PBEsol predicts that a (001)-oriented film of calcium monosilicide (ca. 10 Å thick, outermost calcium exchanged for barium) (remark: doubtful) has a density of states within about 0.2 eV of the Fermi energy of 0.357 states/eV per atom.
PBEsol predicts that the (11-20) surface of ZrHfN2 (space group P-6m2) (film 4.7 angstroms in thickness) has a density of states within about 0.2 eV of the Fermi energy of 0.658 states/eV per atom.
PBEsol gives the (11-20) surface of TaWMoP3 (space group P3m1) (4.8 Å film) a density of states within about 0.2 eV of the Fermi energy of 0.486 states/eV per atom.
r2SCAN+rVV10 gives the (101) surface of CuAu-type BiNa (film 14.1 angstroms in thickness) a density of states within about 0.2 eV of the Fermi energy of 0.336 states/eV per atom.
PBEsol gives Ni2PAs (space group P-6m2) a density of states within about 0.2 eV of the Fermi energy of 0.499 states/eV per atom and a Fermi-surface average of vF of 5.563 10⁵ m/s.
optB86b-vdW predicts that the (010) surface of HfMo (space group Cmmm) (7.4 Å film) has a density of states within about 0.2 eV of the Fermi energy of 1.291 states/eV per atom.
PBEsol predicts that the (110) surface of RuNiGe2 (space group P4/mmm) (6.4 Å film) has a density of states within about 0.2 eV of the Fermi energy of 0.628 states/eV per atom.
WC gives the (100) surface of Sn8AuPt (space group C222) (film 9.7 angstroms in thickness) (remark: doubtful: the cells may differ in a second way, such as a distortion that only some of them made, so their differences needn't come from the stated change) a density of states within about 0.2 eV of the Fermi energy of 0.508 states/eV per atom.
PBEsol predicts that a (10-10)-oriented film of YCs (ca. 8 Å thick, outermost cesium exchanged for rubidium) has a density of states within about 0.2 eV of the Fermi energy of 1.678 states/eV per atom.
PBEsol predicts that the (010) surface of AuCu4Al5 (space group Cm) (6.2 Å film) (remark: doubtful) has a density of states within about 0.2 eV of the Fermi energy of 0.398 states/eV per atom.
r2SCAN+rVV10 predicts that LaPd2Ge2 (space group I4/mmm) has a density of states within about 0.2 eV of the Fermi energy of 0.518 states/eV per atom.
r2SCAN gives InGaNSb (space group R3m) a density of states within about 0.2 eV of the Fermi energy of 0.149 states/eV per atom.
PBEsol gives the (001) surface of Al2Cu3 (space group C2/m) (film 12.9 angstroms in thickness) a density of states within about 0.2 eV of the Fermi energy of 0.299 states/eV per atom.
PBE predicts that ε-Ti2N (space group P42/mnm) has a density of states within about 0.2 eV of the Fermi energy of 0.499 states/eV per atom.
r2SCAN+D3(BJ) gives a free-standing 2D crystal of SnTaS3Se (space group Pm) (2-layer) a density of states within about 0.2 eV of the Fermi energy of 0.387 states/eV per atom.
RPBE predicts that the (11-20) surface of TaSiC2 (space group P63mc) (film 8.0 angstroms in thickness) has a density of states within about 0.2 eV of the Fermi energy of 0.331 states/eV per atom.
WC gives the (001) surface of rock-salt zirconium nitride (space group Fm-3m) (film 9.1 angstroms in thickness) a density of states within about 0.2 eV of the Fermi energy of 0.432 states/eV per atom.
LDA+SOC gives a (0001)-oriented film of antimony (ca. 7 Å thick, outermost antimony exchanged for tin) a density of states within about 0.2 eV of the Fermi energy of 0.709 states/eV per atom.
PBEsol gives SbSe3 (space group P4/mmm) a density of states within about 0.2 eV of the Fermi energy of 0.557 states/eV per atom.
PBEsol predicts that monteponite (cadmium oxide) has a density of states within about 0.2 eV of the Fermi energy of 0.048 states/eV per atom.
LDA predicts that the (001) surface of manganese disulfide (space group Pa-3) (film 11.0 angstroms in thickness) has a density of states within about 0.2 eV of the Fermi energy of 0.796 states/eV per atom, a spin polarization ratio near the Fermi energy of -74.37 % and a maximum spin magnetic moment on a single atom of 3.069 Bohr magnetons.
PBE+D3(BJ) gives a free-standing 2D crystal of alpha-gold monoselenide (space group C2/m) (layer number N = 1) a density of states within about 0.2 eV of the Fermi energy of 0.160 states/eV per atom.
r2SCAN gives a (001)-oriented film of cobalt (approximately 14 Å thick) a density of states within about 0.2 eV of the Fermi energy of 0.649 states/eV per atom, a spin polarization ratio near the Fermi energy of -60.60 % and a maximum spin magnetic moment on a single atom of 1.994 Bohr magnetons.
LDA predicts that LaMn2Si2 (space group I4/mmm) has a density of states within about 0.2 eV of the Fermi energy of 0.622 states/eV per atom, a spin polarization ratio near the Fermi energy of -16.17 % and a maximum spin magnetic moment on a single atom of 2.052 Bohr magnetons. Measurements on it find an ordered moment of 2.74 μB (for Mn, 4.2 K, neutron powder diffraction).